DFT results

F5 Li2 Mn1 (C2/c), ε_[010] = +2%, uniaxial by CHGNet 0.3.0 (machine-learned potential) (remark: not the ground state) -> volume 11.3 Å³/atom; vs experiment: unstrained F5 Li2 Mn1 (C2/c): volume = 10.62 Å³/atom (diffraction)
LiNbO3-type zinc metagermanate (R3c) by PBE+D3 -> volume 10.0 Å³/atom